Computed values

PtSb2 (platinum diantimonide) [P-3m1, No. 164] was studied in SevenNet-l3i5 (machine-learned potential), where its formation energy equals -0.40 eV/atom. In experiments on PtSb2 (Pa-3), the formation enthalpy is -159.6 kJ/mol (powder, high-temperature direct synthesis calorimetry).

TaVSe5 [Pm, No. 6] was studied in PBEsol, where its formation energy equals -0.36 eV/atom.

Within LDA, WMoS2Se2 [P-6m2] (remark: doubtful: it includes the strain energy of another functional's geometry) is found to have a formation energy of -0.86 eV/atom.

CoCu2Al2 [Imm2, No. 44] was studied in PBEsol, where its formation energy equals -0.15 eV/atom.

Ca2HfSnO6 [Fm-3m] was studied in revPBE, where its formation energy equals -2.55 eV/atom.

Pb2SSe [R-3m] was studied in PBEsol, where its formation energy equals -0.54 eV/atom.

Within SevenNet-0 (machine-learned potential), Si3GeO8 [Cm, No. 8] is found to have a formation energy of -2.31 eV/atom.

Within PBE, Be8Er3Mn2Rh [Immm, No. 71] is found to have a formation energy of -0.09 eV/atom.

CoCdSb2S2 [Pm, No. 6] was studied in LDA, where its formation energy equals -0.31 eV/atom.

Within PBE, MoPtSe4 [Cmmm, No. 65] is found to have a formation energy of -0.14 eV/atom.

Within MS2, SnMoS2Se2 [P2/m, No. 10] (remark: doubtful: it includes the strain energy of another functional's geometry) is found to have a formation energy of -0.35 eV/atom.

BaYAg2O5 [P4/mmm, No. 123] was studied in PBE, where its formation energy equals -1.55 eV/atom.

Within PET-OMat-S (machine-learned potential), CoRuGeSi [P21, No. 4] is found to have a formation energy of -0.38 eV/atom.

TlBPAs [R3m, No. 160] was studied in PBE (remark: doubtful: it includes the strain energy of another functional's geometry), where its formation energy equals 0.35 eV/atom.

Within PBE, MgB2TiO6 [R-3, No. 148] (remark: doubtful: it includes the strain energy of another functional's geometry) is found to have a formation energy of -2.65 eV/atom.

Within PBE+D3(BJ), TaTiSe4 [P-6m2, No. 187] is found to have a formation energy of -0.89 eV/atom.

Mg3Y16Ni4Al [R3m, No. 160] was studied in PBE, where its formation energy equals -0.24 eV/atom.

Within PET-OMat-S (machine-learned potential), MnCoNi2 [Pmmm, No. 47] is found to have a formation energy of -0.02 eV/atom.

PbZnSe2 [P3m1] was studied in PBE (remark: doubtful: it includes the strain energy of another functional's geometry), where its formation energy equals -0.48 eV/atom.

Within r²SCAN+rVV10, zinc-blende SiGe [F-43m] is found to have a formation energy of 0.01 eV/atom.

CoNi2Cu [R3m, No. 160] was studied in PBEsol (remark: doubtful: it includes the strain energy of another functional's geometry), where its formation energy equals 0.06 eV/atom.

Within MACE-MPA-0 (machine-learned potential), MgZnO2 [Ima2, No. 46] is found to have a formation energy of -2.16 eV/atom.

Within r²SCAN+D3(BJ), ZnSn5O6 [P4mm, No. 99] is found to have a formation energy of -1.38 eV/atom.

Within PBE, Ni3Fe3Sn2 [P-6m2, No. 187] (remark: doubtful: it includes the strain energy of another functional's geometry) is found to have a formation energy of -0.01 eV/atom.